Computed values

Calculations on GaInS3 (R3c, #161) with DFT-PBE (remark: doubtful: it includes the strain energy of another functional's geometry) yield a formation energy of -0.48 eV per atom.

Calculations on a sheet of PtSSe (P21/m) (3 layers) with DFT-PBE yield an electron affinity of 4.59 eV.

Calculations on monoclinic HfO2(001) surface (t_film = 10.5 Å) with DFT-HSE06 (remark: doubtful: a label or description may not fit the structure that was computed) yield an electron affinity of 2.44 eV. In experiments on HfO2 (phase not stated), the electron affinity is 2.5 eV.

With DFT-r2SCAN, we obtain for ordered Hf0.25Ti0.25Zr0.5O2 (P1, #1) (remark: doubtful) a mean electron effective mass of 4.38 electron masses.

Calculations on P2-type CoNaO2(11-20) surface (t_film = 5.9 Å) with vdW-DF-cx (remark: doubtful: it includes the strain energy of another functional's geometry) yield a surface energy of 1.78 J/m².

Calculations on a nanosheet of Bi3SbTe6 with DFT (LDA) yield a calculated widest gap near the Fermi level of 0.840 eV and a calculated gap between filled and empty levels of 0.840 eV.

Calculations on a neutral Ge_{I} center (site 2 of 2) in TlGeI3 (Cmcm, #63) (simulation box of 30 atoms) with HSE06@PBE yield a calculated widest gap near the Fermi level of 0.951 eV, a calculated gap between filled and empty levels of 0.734 eV, a net spin moment of the cell of 1 μB and a largest spin moment on one atom of 0.094 μB.

Calculations on Nb(110) surface (Im-3m, #229) (t_film = 11.7 Å) with DFT-PBE yield a work function of 4.54 eV. When the (110) surface of Nb (Im-3m) is measured, the work function is 4.63 eV ((110) face).

Calculations on a Nb_{Hf} center in ordered Hf0.5Ti0.5C (R-3m, #166) (Nb doping level: 25%) with DFT-PBEsol yield a density of states within about 0.4 eV of the Fermi level of 0.196 states/eV per atom.

With DFT-PBEsol, we obtain for AgW4 (I4/mmm, #139) a volume of 16.0 Å³ per atom.

Calculations on the (010) surface of HfZrTiN3 (Imm2) (4.4 Å film) with DFT-PBE (remark: doubtful: it includes the strain energy of another functional's geometry) yield a surface energy of 1.37 J/m².

With DFT-PBEsol, we obtain for a nanosheet of rhombohedral WS2 (N = 4 layers) a calculated band gap of 0.98 eV. As measured, WS2 (R3m) has an optical gap of 2.12 eV (nanostructure, 1 layer, 12 K, reflection contrast).

With optB86b-vdW, we obtain for a nanosheet of 2H-WTe2 (P6_3/mmc, #194) (N = 2 layers) an ionization potential of 4.82 eV.

Calculations on ordered Ge0.5Sn0.5C(11-20) surface (R3m, #160) (t_film = 3.4 Å) with DFT-PBE yield a work function of 4.12 eV.

With DFT-HSE06, we obtain for ordered InAl0.5Ga0.5O3 (R3, #146) a calculated band gap of 3.49 eV.

With DFT (LDA), we obtain for a nanosheet of β-MgCl2 (P-3m1, #164) (N = 3 layers) an ionization potential of 8.22 eV.

With DFT-PBEsol, we obtain for ScZrCu2Si4 (P4mm) a volume of 15.2 Å³ per atom.

Calculations on MgCd2Zn2Te5 (R3m) with DFT-PBEsol yield a volume of 31.5 Å³ per atom.

Calculations on B substituting for Si (site 4 of 4) in GeSi7 (P-4m2) (under -3% of biaxial strain in the (001) plane, 1 in 28) with DFT-PBEsol yield a substitution energy of 0.40 eV.

Calculations on a Sb_{C} center (site 2 of 2) in GeC3O8 (C2, #5) (sublattice concentration 1/6) with DFT-PBEsol yield a lattice constant a of 6.475 Å, a lattice constant b of 6.201 Å, a lattice constant c of 6.403 Å, a mean distance from the doped site to its 4 nearest neighbours of 2.026 Å and a change in volume per atom of 20.60 %.

With DFT (LDA), we obtain for CoNiAs2 (P-3m1) a density of states within about 0.2 eV of the Fermi level of 0.680 states/eV per atom and a mean Fermi velocity of 4.370 10⁵ m/s.

With r²SCAN+rVV10, we obtain for TiHf2C3(110) surface (I4/mmm, #139) (t_film = 9.1 Å) a density of states within about 0.2 eV of the Fermi level of 0.142 states/eV per atom.

With DFT-PBE, we obtain for a neutral V_{Li} center (next to 12 Li) in SrLi4 (P6_3/mmc, #194) (simulation box of 30 atoms) a mean outward shift of the defect site's first shell of neighbours of -0.080 Å and a largest shift of a host atom of 0.317 Å.

With RPBE, we obtain for ordered Sn0.375Si0.125Ge0.5 (P3m1, #156) (remark: doubtful) a density of states within about 0.4 eV of the Fermi level of 0.156 states/eV per atom.

Calculations on C40 NbSi2(0001) surface (P6_422, #181) (t_film = 4.4 Å) with revPBE (remark: doubtful: it includes the strain energy of another functional's geometry) yield a surface energy of 1.99 J/m².

With DFT-PBEsol, we obtain for PdCo3Si4 (R3, #146) a volume of 11.4 Å³ per atom.

With DFT-PBEsol, we obtain for a F_{O} center (next to 1 Ti) in ordered BaZr0.5Ti0.5O3 (P4mm, #99) (sublattice concentration 1/24) a lattice constant a of 5.749 Å, a lattice constant c of 4.157 Å, a mean distance from the doped site to its nearest neighbour of 2.239 Å and a change in volume per atom of -0.057 %.

With DFT-PBE, we obtain for an Ag_{Mg} center (site 3 of 3) in ordered Mg0.75Zn0.25F2 (Pmmm, #47) (sublattice concentration 1/9) a net spin moment of the cell of 1 μB and a largest spin moment on one atom of 0.595 μB.

Calculations on Pd3PtZr4Ge4 (Pm, #6) with DFT-PBE yield a mean distance from Ge to its 9 nearest neighbours of 2.726 Å.

Calculations on the (10-10) surface of α-Ti (P63/mmc) (15.1 Å film) with DFT-PBEsol yield a calculated band gap of 0.00 eV. Measurements on bulk Ti (P63/mmc) find a band gap of 0 eV (a metal, no gap).

Calculations on beta-PtI2(010) surface (P2_1/c, #14) (t_film = 8.5 Å) with DFT-PBE yield an electron affinity of 4.88 eV.

With DFT-PBEsol, we obtain for Ta5Si3 (Fmmm) a lattice constant a of 9.192 Å, a lattice constant b of 9.201 Å and a lattice constant c of 11.81 Å.